Simulation summary

| Compound | Space group | Case | lab value | Method | Remark | Calculated Eg (direct) [eV] |
|---|---|---|---|---|---|---|
| chalcopyrite CuGaSe2 | I-42d | (110) surface, 7.9 Å film | bulk CuGaSe2 (chalcopyrite, I-42d): band gap = 1.68 eV | DFT-PBEsol | - | 1.111 |
| CoSI | C2/m | isolated sheet, 2 layers | - | GW (G0W0@PBEsol) | - | 1.016 |
| Li₂TeI₆ | R3̄ | isolated sheet, 2 layers | - | MGGAC | - | 2.630 |
| Rb₂MgHF₃ | - | (100)-oriented film, about 10 Å thick ({100} on the underlying tetragonal axes), with Tl for the outermost Rb | - | DFT-HSE06 | - | 3.645 |
| Rb₄KF₅ | I4/m | (100)-oriented surface, 8.8 Å film | - | DFT-r2SCAN | - | 5.468 |
| Sr₃CaS₄ | P4/mmm | (110)-oriented surface, 14.7 Å film | - | DFT-HSE06 | - | 3.488 |
| MgZnS2 | Pnma | (010) surface, 9.1 Å film | - | DFT-HSE06 | - | 3.425 |
| Bi2SSe2 | Pnma | (001) surface, 11.2 Å film | - | DFT-HSE06 | - | 2.024 |
| TiSnS3Se | Cm | sheet, 1 layer | - | DFT-r2SCAN | doubtful: the gap is so narrow that the bands may be crossed or inverted | 0.851 |
| HgPtCl₆ | C2/m | isolated sheet, 1 layer | - | SCAN+rVV10 | - | 1.526 |
| HgSe | Pmn2₁ | - | HgSe (F-43m): band gap = 0.0 eV (zero-gap material) | DFT-HSE06 | - | 0.781 |
| CsNaPtAs2 | Cmcm | (100) surface, 13.6 Å film | - | AM05 | - | 0.633 |
| CuHgSI | Pna2₁ | - | - | DFT-PBEsol | - | 0.478 |
| AgAlTe₂ | Pmn2₁ | - | AgAlTe2 (I-42d): band gap = 2.27 eV (300 K, room-temperature measurement quoted from Tell et al.) | DFT-r2SCAN | - | 0.440 |
| Sr₂La₄Sn₃O₂ | I4/mmm | (101)-oriented surface, 4.8 Å film | - | DFT-HSE06 | - | 0.237 |
| BaSiF₆ | Fm3̄m | (110)-oriented surface, 12.1 Å film | - | TASK | - | 7.550 |
| GaVO₄ | Cmcm | (110)-oriented surface, 9.2 Å film | - | HSE03 | - | 1.558 |
| BaNiGe | Pnma | (010)-oriented surface, 4.2 Å film | - | DFT (LDA) | - | 0.168 |
| MgI₂ | P3m1 | isolated sheet, 2 layers | - | GW (G0W0@r²SCAN) | - | 6.447 |
| Mg₂Cd₃S₅ | R3̄m | - | - | HISS | - | 2.925 |
| YInSe₃ | R3c | (112̄0)-oriented surface, 10.6 Å film | - | DFT-PBEsol | - | 1.233 |
| Ba₂AuN | R3m | (112̄0)-oriented surface, 7.9 Å film | - | DFT-HSE06 | - | 1.389 |
| Ge₂SeTe | Cm | (010)-oriented surface, 4.0 Å film | - | GW (G0W0@PBE) | - | 1.921 |
| PbCdSe₂ | P6₃mc | - | - | DFT-r2SCAN | - | 1.634 |
| Pb₂O₃ | Pnma | (001)-oriented surface, 11.7 Å film | - | r²SCAN+rVV10 | doubtful: the cells may differ in a second way, such as a distortion that only some of them made, so their differences needn't come from the stated change | 1.168 |
| CoPSe | Pca2₁ | - | - | DFT-HSE06 | - | 2.250 |
| AuCoS₂ | P2/c | - | - | HSEsol | - | 0.730 |
| MgAg₂GeSe₄ | I4̄ | (100)-oriented surface, 14.8 Å film | - | optB86b-vdW | - | 1.019 |
| HgZnS₂ | Cm | (010)-oriented surface, 7.9 Å film | - | DFT-HSE06 | - | 2.323 |
| LiF₂H | R3̄m | (101̄0)-oriented surface, 5.2 Å film | - | GW (G0W0@PBE) | doubtful | 11.31 |
| Cd₂HgSeTe₂ | Cm | (010)-oriented surface, 9.0 Å film | - | DFT-r2SCAN | - | 1.449 |
| CdInPSe | - | (11-20) film, about 8 Å thick (on the ordered crystal's own axes), with Sb for the outermost P | - | DFT-HSE06 | - | 1.986 |